Formula, Space group, expt., Method, Cell volume per atom [Å³/atom]
B1 CsF, -, volume 27.11 Å³/atom (diffraction), r²SCAN, 27.2
NiTa3S6, Cm, -, r2SCANh, 17.6